Task: estimate the r²SCAN result for sodium tetratellurite (Na2Te4O9) (P-1).
Answer: shear modulus of elasticity 18 GPa and Young's modulus E 44 GPa

Task: estimate the HSE result for Fe2SiTi (Fm-3m).
Answer: calculated bandgap energy 1.93 eV
In the lab, Fe2SiTi (full Heusler L2_1, Fm-3m) shows a band gap of 0.4 eV (film, 300 K, optical absorption).

Task: estimate the r²SCAN result for GaLa2N3 (010) (C2/c).
Answer: surface energy per unit area 1.07 J/m2

Task: estimate the r²SCAN result for BiLa3O6 (Ia-3).
Answer: volume per atom 18.1 Å^3/atom

Q: What does HSE give for NaSn (I4_1/acd)?
A: The calculated bandgap energy is 0.73 eV.

Q: What does r2SCAN+U+rVV10 give for Fe7Ti5O18 (P1)?
A: The shear modulus of elasticity is 63 GPa and the Young's modulus E is 171 GPa.

Q: What does r2SCAN+rVV10 give for Al2Ni5Zn (Pbam)?
A: The shear modulus of elasticity is 93 GPa and the Young's modulus E is 241 GPa.

Task: estimate the HSE result for orthorhombic ZnSnN2 (Pna21).
Answer: phonon thermal conductivity along a at 300 K from the BTE with HSE06 force constants 45.73 W m-1 K-1, κ_lat along the b axis at 300 K from the phonon Boltzmann equation in HSE06 44.31 W m-1 K-1, HSE06 κ_ph(300 K) along the crystallographic c axis from the Peierls–Boltzmann equation 47.87 W m-1 K-1, MFP below which phonons contribute 50% of κ_lat at 300 K (HSE06, BTE) 263.5 nm, orientation-averaged phonon thermal conductivity at 300 K excluding phonon-isotope scattering (BTE with the HSE06 hybrid functional) 52.95 W m-1 K-1 and HSE06-BTE ratio of four-phonon to total scattering for heat-conducting modes at T = 300 K 4.8 %

Q: What does r²SCAN give for praseodymium indate (PrInO3) (Pnma)?
A: The enthalpy of formation is -2.73 eV per atom.

Q: What does phonons at Γ and the response to a field (r2SCAN+rVV10) give for MgHgTe2 (R3m)?
A: The low-frequency dielectric constant used as input to AMSET is 13.3 and the effective polar phonon energy is 15 meV.

Task: estimate the r2SCANh result for orthorhombic scandium tungstate.
Answer: calculated bandgap energy 5.55 eV

Q: What does r²SCAN give for Cu3La4Pd (Pmm2)?
A: The bulk elastic modulus is 53 GPa.

Task: estimate the r²SCAN result for Ga2InN3 (Cmc2_1) (remark: without LO-TO splitting).
Answer: top zone-centre optical mode 669 cm^-1

Task: estimate the r2SCAN, for the best-conducting or the mean polarisation result for MoTc2Ti (Fm-3m) (remark: above a zero of ε1 at 0.84 eV that is too damped to count).
Answer: lowest plasmon energy (best-conducting or mean polarization) 10.91 eV

Task: estimate the r2SCAN+rVV10 result for Co2SbTe2 (P63/mmc).
Answer: a-axis plasma energy ħω_p 4.55 eV, ω_p (E ∥ b) 4.55 eV, plasma frequency for light polarized along c 2.35 eV and maximum plasma frequency over all directions 4.55 eV

Task: estimate the HSEsol result for InAl3As4 (P-43m).
Answer: magnetic moment per atom 0.00 μB/atom

Task: estimate the the Boltzmann equation for a metal (r2SCAN, scaled by Ziman's formula, with PBEsol's spin-orbit correction) result for Zr2TaC (R-3m).
Answer: Ziman resistivity ρ_e-ph at T = 77 K (r²SCAN plus SOC correction, if any) 11.52 micro-ohm cm

Task: estimate the r2SCAN+U result for Li4Ni3Ti3Sb2O16 (C2).
Answer: shear modulus of elasticity 65 GPa and Young's modulus E 165 GPa

Task: estimate the a fit to the RPA's screening (on r2SCAN's bands) result for alpha-As2Te3 (C2/m).
Answer: inverse screening length 1.18 Å⁻¹

Q: What does AMSET (r2SCAN's bands fitted to HSE06's, with spin-orbit coupling) give for ordered ZnTe0.5Se0.5 (P-4m2) (temperature: 300, bands: hse06, carriers: electrons, doping: 19)?
A: The electron mobility at 300 K (AMSET) is 481 cm²/(V s), the AMSET-calculated n-type mobility at 300 K along the axis with the second-highest mobility is 471 cm²/(V s), the relative contribution of polar optical phonons to electron scattering in the pure crystal at 300 K is 98 %, the electron POP scattering rate at 300 K (undoped crystal) is 24.4 per ps, the electron mobility at n = 10¹⁹ cm⁻³ and 300 K (AMSET) is 399 cm²/(V s) and the electrical conductivity at an electron concentration of 10¹⁹ cm⁻³ and 300 K (AMSET) is 639 S/cm.

Task: estimate the r²SCAN result for Sr2GeS4 (P21/m).
Answer: crystal density 3.52 g/cm3, formation energy with respect to competing phases -43 meV/atom and E_coh 4.39 eV per atom
Measurements on Sr2GeS4 (P21/m) find a density of 3.51 g/cm³ (monoclinic).

Task: estimate the r²SCAN result for Na2AlF5 (Cmcm).
Answer: magnetic moment per atom 0.00 μB/atom

Task: estimate the r²SCAN result for Hf4Al5 (I4/mmm).
Answer: volume per atom 18.4 Å^3/atom

Task: estimate the HSE06+D3 result for N3Na3W (Cc).
Answer: calculated bandgap energy 3.00 eV